Benchmark for C12H6O4S2 (P21/c)

Volume. Calculations give 10.57 Å³/atom with r²SCAN+rVV10. In the lab it is 11.24 Å³/atom (293 K, diffraction).